Computed values

Crystal; Symmetry; System; Functional; Remark; Result; observed
CoPd; R-3m, #166; -1.5% biaxial strain in the (0001) plane; DFT-PBEsol; not the ground state; "a 2.605 Å; lattice parameter c 12.77 Å; density 10.98 g/cm3; mean NN distance 2.605 Å; shortest center-to-vertex distance in the Co coordination polyhedron 2.605 Å; longest Co–neighbour distance in the first coordination sphere 2.605 Å"; -
CoBaSO; Cmcm, #63; spins ferromagnetic; DFT-PBEsol; -; "a 3.895 Å; b lattice parameter 12.50 Å; lattice parameter c 6.018 Å; density 5.538 g/cm3; mean NN distance 2.226 Å"; CoBaSO (Cmcm): a = 3.988, b = 12.755, c = 6.107 Å (X-ray powder diffraction, on the paper's own axes)
TaBiSr₂O₆; Amm2, #38; -2% biaxial strain in the (010) plane; DFT-PBEsol; -; "a 8.010 Å; b lattice parameter 6.291 Å; lattice parameter c 6.391 Å; density 6.817 g/cm3; mean NN distance 2.089 Å; shortest center-to-vertex distance in the Bi coordination polyhedron 2.233 Å"; -
Ti₂BaCaO₆; P4/mmm, #123; -; DFT-PBE; -; "a 3.963 Å; lattice parameter c 7.909 Å; density 4.935 g/cm3; mean NN distance 2.122 Å"; -
Na2CoGaO4; P-3m1; -; DFT-PBE; -; "a 2.975 Å; lattice parameter c 10.68 Å; density 4.841 g/cm3; mean NN distance 2.093 Å; shortest center-to-vertex distance in the Co coordination polyhedron 1.968 Å; longest Co–neighbour distance in the first coordination sphere 1.968 Å"; -
SnSi₂O₆; C2, #5; -1% uniaxial strain along [100]; DFT-PBE; -; "a 9.269 Å; b lattice parameter 4.971 Å; lattice parameter c 5.786 Å; density 3.375 g/cm3; mean NN distance 1.669 Å; shortest center-to-vertex distance in the Si coordination polyhedron 1.630 Å"; -
Mo₄Ti; Fmmm, #69; -; DFT-PBE; -; "a 3.157 Å; b lattice parameter 4.515 Å; lattice parameter c 22.26 Å; density 9.039 g/cm3; mean NN distance 2.721 Å"; -
Ti5Ga4; P63/mcm; -; DFT-r2SCAN; -; "a 7.826 Å; lattice parameter c 5.399 Å; density 6.010 g/cm3; mean NN distance 2.637 Å; shortest center-to-vertex distance in the Ga coordination polyhedron 2.608 Å; longest Ga–neighbour distance in the first coordination sphere 2.799 Å"; a = 7.861, c = 5.452 Å (Ti5Ga4 type)